{"compound": "CsK2TlCl4", "space_group": "#10", "system": "+1.5% biaxial strain in the (010) plane, other dimensions held", "method": "DFT-HSE06", "calculated energy band gap [eV]": 4.9}
{"compound": "PbBiAsSe5", "space_group": "#2", "method": "DFT-HSE06", "calculated energy band gap [eV]": 1.5}
{"compound": "Mg4Co", "space_group": "#72", "method": "HSE12", "calculated energy band gap [eV]": 0.0}
{"compound": "Sn3Si", "space_group": "I-42d", "method": "DFT-HSE06", "calculated energy band gap [eV]": 0.0}
{"compound": "Pt2Pd3Si4", "space_group": "#156", "system": "at 10 GPa", "method": "HISS", "calculated energy band gap [eV]": 0.0}
{"compound": "C8H20Cu2I2N4S4", "space_group": "#2", "method": "r²SCAN+D3(BJ)", "calculated energy band gap [eV]": 2.2}
{"compound": "Ba2IrO4", "space_group": "#139", "system": "-2% biaxial strain in the (001) plane", "method": "rSCAN", "calculated energy band gap [eV]": 0.0, "experiment": "Ba2IrO4 (I4/mmm): band gap 0.11 eV (film, 295 K, optical absorption edge)"}
{"compound": "Ge3H12AlN", "space_group": "#160", "method": "evGW@r²SCAN", "calculated energy band gap [eV]": 7.8}